First-principles data

Experiment gives O6PbSb2 (P-31m) an optical gap of 3.54 eV (taking the edge as indirect, at an unstated temperature, by diffuse reflectance, on a powder). When rosiaite-type O<sub>6</sub>PbSb<sub>2</sub> is calculated with hybrid DFT (HSE06), the theoretical band gap is 3.47 eV.
We ran hybrid DFT (HSE06) on Bi<sub>2</sub>Ni<sub>5</sub>O<sub>12</sub> (space group #12) and found that its theoretical band gap is 1.39 eV.
We ran hybrid DFT (HSE06) on Cl<sub>3</sub>PbRb (space group #62) and found that its theoretical band gap is 4.80 eV.
We ran hybrid DFT (HSE06) on Br<sub>6</sub>K<sub>3</sub>Lu (space group #14) and found that its theoretical band gap is 5.88 eV.
When CsCu3TiS4 (space group P-43m) is calculated with hybrid DFT (HSE06), the theoretical band gap is 2.63 eV.
Measurements on TiO2 (TiO2(B)) find a band gap of 3.0 eV (n-type). We ran r2SCANh on ramsdellite TiO2 (space group Pnma) and found that its theoretical band gap is 3.84 eV.
When CaN<sub>4</sub>Si<sub>2</sub>Sr (space group #4) is calculated with hybrid DFT (HSE06), the theoretical band gap is 4.68 eV.
When InO<sub>6</sub>RuSr<sub>2</sub> (space group #86) is calculated with hybrid DFT (HSE06), the theoretical band gap is 2.65 eV.
We ran DFT (r2SCAN) on Zr4PtSi (space group P4/nbm) and found that its theoretical band gap is 0.00 eV.
Experimentally, O5Sb2 (phase not stated) has a band gap of 3.0 eV (anodic passive film on the metal). When O<sub>5</sub>Sb<sub>2</sub> (space group #15) is calculated with hybrid DFT (HSE06), the theoretical band gap is 2.33 eV.
When BiGaO6Te (P312) is measured, the band gap is 3.49 eV (298 K, UV-vis diffuse reflectance). When BiGaO<sub>6</sub>Te (space group #149) is calculated with hybrid DFT (HSE06), the theoretical band gap is 3.59 eV.
When Cl<sub>2</sub>Hg<sub>3</sub>O<sub>2</sub> (space group #14) is calculated with hybrid DFT (HSE06), the theoretical band gap is 1.34 eV.
We ran DD-r2SCANH with spin-orbit coupling on Cs2InGaBr6 (space group Fm-3m) and found that its theoretical band gap is 1.93 eV.
When Hf<sub>3</sub>Pd<sub>2</sub> (space group #139) (spin polarization neglected) is calculated with DFT (r2SCAN), the theoretical band gap is 0.00 eV.
We ran DFT (r2SCAN) on Na<sub>5</sub>O<sub>8</sub>V<sub>3</sub> (space group #22) and found that its theoretical band gap is 0.15 eV.
When Co<sub>2</sub>NbTi<sub>5</sub> (space group #115) is calculated with DFT-PBE, the theoretical band gap is 0.00 eV.
When BiLuNa<sub>2</sub>S<sub>4</sub> (space group #10) is calculated with HSE06 with spin-orbit coupling, the theoretical band gap is 2.25 eV.
We ran r2SCAN+rVV10 on F<sub>4</sub>MgSr (space group #36) and found that its theoretical band gap is 7.74 eV.
We ran hybrid DFT (HSE06) on ordered ZrI<sub>1.5</sub>Br<sub>1.5</sub> (space group #189) and found that its theoretical band gap is 0.96 eV.
When Mn3As2 (space group F-43m) is calculated with DFT (r2SCAN), the theoretical band gap is 0.23 eV.
When BaZn2P2 (space group P-3m1) is calculated with hybrid DFT (HSE06), the theoretical band gap is 1.17 eV.
When B<sub>4</sub>F<sub>13</sub>K (space group #146) is calculated with DFT (r2SCAN), the theoretical band gap is 8.17 eV.
We ran HSE06+D3 on BaOSiTe<sub>2</sub> (space group #19) and found that its theoretical band gap is 2.68 eV.
When KNO2 (space group P21/c) is calculated with hybrid DFT (HSE06), the theoretical band gap is 4.49 eV.
When CuMnO<sub>5</sub>P (space group #15) is calculated with r2SCAN+U, the theoretical band gap is 0.34 eV.
When Cl<sub>3</sub>LiSn (space group #161) is calculated with HSEsol, the theoretical band gap is 4.53 eV.
When F<sub>8</sub>IrPt (space group #3) is calculated with DFT (r2SCAN), the theoretical band gap is 0.46 eV.
We ran hybrid DFT (HSE06) on GeSi2As (space group P-3m1) and found that its theoretical band gap is 0.92 eV.
In the lab, LiNZn (F-43m) shows a band gap of 1.91 eV (at an unstated temperature). When LiNZn (space group #82) is calculated with hybrid DFT (HSE06), the theoretical band gap is 1.82 eV.
When Ba<sub>2</sub>CdSb<sub>2</sub> (space group #72) is calculated with DFT (r2SCAN), the theoretical band gap is 0.56 eV.
We ran DFT (r2SCAN) on TlFe2Se2 (space group C2/m) and found that its theoretical band gap is 0.08 eV.
When FeLiMn<sub>2</sub>O<sub>4</sub> (space group #31) is calculated with hybrid DFT (HSE06), the theoretical band gap is 2.56 eV.